We ran PBEsol on AlNb2C MAX phase (space group P63/mmc, hexagonal) (+3.6% strain applied along the [0001] axis) and found that its DOS near EF (about ±0.2 eV) is 0.398 states/eV per atom, its strain energy per atom is 13.30 meV atom⁻¹ and its σ (uniaxial, tension positive) is 8.466 GPa.
When MoRu2Al (space group Fm-3m) is calculated with r2SCAN, the bulk modulus B is 262 GPa.
We ran LDA on 1T-SnS2 (pressurized to 1 GPa) and found that its calculated electronic band gap is 0.9 eV. In the lab, SnS2 (P-3m1) at ambient pressure shows a band gap of 2.17 eV.
We ran PET-OMAD-S (machine-learned potential) on Al3PAsSb (space group Imm2, orthorhombic) and found that its lowest q = 0 optical phonon frequency ν_opt (minus sign if imaginary) is 70.06 cm-1.
We ran PBEsol on WMoC2 (space group Pmc21, orthorhombic) (m/n superlattice, m = 2, n = 2) and found that its calculated electronic band gap is 0.0 eV. As measured, WMoC2 (hexagonal, P-6m2) has a band gap of 0 eV (a metal, no gap).
When akimotoite (MgSiO3) (space group R-3, rhombohedral) is calculated with GLLB-SC, the calculated smallest valence-to-conduction band gap at the same k-point is 9.885 eV. In experiments on MgSiO3 (enstatite, Pbca), the band gap is 8.8 eV (300 K, normal-incidence specular reflectance).
We ran PET-OMat-S (machine-learned potential) on TiAgMoAl5 (space group P4/mmm) (remark: without LO-TO splitting) and found that its top zone-centre optical mode is 315 cm-1.
We ran WC on InScN2 (space group P4/mmm, tetragonal) (biaxially strained by -3% in the (001) plane, cell otherwise fixed) and found that its calculated smallest valence-to-conduction band gap at the same k-point is 0.988 eV.
We ran PBEsol on YTiSn (space group P4/nmm) and found that its ΔEf is -0.6 eV/atom.
When periclase (MgO) is calculated with LDA, the calculated electronic band gap is 5.0 eV. When it is measured, the band gap is 7.77 eV (reflectance).
We ran PBEsol on Cu2TaTi (space group P-6m2, hexagonal) and found that its DOS near EF (about ±0.2 eV) is 0.995 states/eV per atom, its intraband plasma frequency ωp (isotropic average) is 4.533 eV, its Drude plasma frequency for light polarized in the basal plane is 4.388 eV, its ħω_p,c is 4.810 eV, its orientationally averaged ρλ figure of merit is 9.641 10⁻¹⁶ Ω m² and its ρλ perpendicular to the c-axis is 10.00 10⁻¹⁶ Ω m².
We ran PBEsol on NaH (space group Fm-3m, cubic) and found that its length of lattice vector a is 4.791 Å, its D_calc is 1.450 g/cm^3, its ⟨dNN⟩ is 2.395 Å and its mean separation ⟨d⟩ between hydrogen and its 6 closest neighbors is 2.395 Å. Measurements on NaH (Fm-3m) find a = 4.89 Å (rock salt) and a density of 1.396 g/cm³ (rock-salt).
We ran r2SCAN on rocksalt ZnO (space group Fm-3m, cubic) (remark: doubtful: it includes the strain energy of another functional's geometry) and found that its total energy per atom referenced to the wurtzite (B4) structure is 90.60 meV atom⁻¹.
When Zn2TeSe (space group P-4m2, tetragonal) is calculated with PBEsol, the bulk modulus B is 56 GPa.
We ran PBEsol+SOC on Al2AsSb (space group P-4m2) (+2% biaxial strain in the (001) plane) (remark: without LO-TO splitting) and found that its top zone-centre optical mode is 343 cm-1.
We ran PET-OMat-S (machine-learned potential) on MoWN (space group R3m, rhombohedral) (in the TaMoN lattice) and found that its lowest q = 0 optical phonon frequency ν_opt (minus sign if imaginary) is 130.6 cm-1.
When Ga2PdLi (space group Fm-3m, cubic) (in the LiPdAl2 lattice) is calculated with revTPSS, the DOS near EF (about ±0.2 eV) is 0.209 states/eV per atom and the average Fermi velocity is 11.10 10⁵ m/s.
When rocksalt PbSe (biaxially strained by +2.25% in the (001) plane, cell otherwise fixed) is calculated with WC (remark: doubtful: the gap is so narrow that the bands may be inverted), the electron effective mass is 0.11 m0. In experiments on unstrained PbSe (Fm-3m), the electron mass is 0.07 m_e (300 K).
When Al2HgC2 (space group P-3m1, trigonal) is calculated with r2SCAN, the ΔEf is 0.4 eV/atom.
We ran PBEsol on delta-TiN and found that its DOS near EF (about ±0.2 eV) is 0.404 states/eV per atom, its average Fermi velocity is 7.307 10⁵ m/s, its intraband plasma frequency ωp (isotropic average) is 7.917 eV and its orientationally averaged ρλ figure of merit is 5.962 10⁻¹⁶ Ω m². In the lab, it shows a plasma energy of 7 eV.
We ran PBEsol on TiMoN2 (space group P-6m2, hexagonal) and found that its D_calc is 7.500 g/cm^3, its ⟨dNN⟩ is 2.125 Å, its length of lattice vector a is 2.867 Å, its c lattice constant is 5.346 Å and its ⟨dNN⟩ (Mo site, 6-fold coordination) is 2.123 Å.
When TiHfB2 (space group P4/mmm, tetragonal) is calculated with PBEsol, the orientationally averaged ρλ figure of merit is 6.615 10⁻¹⁶ Ω m², the ρλ perpendicular to the c-axis is 6.641 10⁻¹⁶ Ω m², the (ρλ)_c is 6.562 10⁻¹⁶ Ω m², the isotropic Poisson ratio (VRH) is 0.284, the speed of sound (longitudinal, polycrystalline) is 6.032 km s⁻¹ and the shear sound speed (polycrystalline) is 3.312 km s⁻¹.
When TaVGe (space group P3m1) is calculated with LDA, the mean atomic volume is 16 Å^3/atom.
When zincblende SiGe ((001) biaxial strain, ε = -0.5%) is calculated with PBEsol, the mean atomic volume is 21 Å^3/atom.
We ran PBEsol on GaAlCdS4 (space group I-4, tetragonal) and found that its bulk modulus B is 41 GPa.
When In2GaP3 (space group P3m1, trigonal) is calculated with PET-OMAD-S (machine-learned potential), the bulk modulus B is 68 GPa.
We ran LDA on rutile SnO2 (space group P42/mnm) and found that its mean atomic volume is 12 Å^3/atom. In the lab, it shows a volume of 11.92 Å³/atom (diffraction).
We ran PBEsol on GaScYN3 (space group P3m1, trigonal) and found that its bulk modulus B is 196 GPa.
When W2RuPt (space group Pmm2) is calculated with PET-OMAD-S (machine-learned potential), the ΔEf is -0.1 eV/atom.
When TaZrC2 (space group P4/mmm, tetragonal) is calculated with r2SCAN (remark: doubtful), the DOS near EF (about ±0.4 eV) is 0.267 states/eV per atom.
When α-Hf ((0001) biaxial strain, ε = +2%) is calculated with PBEsol, the calculated electronic band gap is 0.0 eV. In the lab, unstrained Hf (P63/mmc) shows a band gap of 0 eV (a metal, no gap).
When SrCd3O4 (space group Pm-3m) is calculated with PET-OMAD-S (machine-learned potential), the shear sound speed (polycrystalline) is 2.769 km s⁻¹ and the Debye temperature derived from elastic moduli is 383.4 K.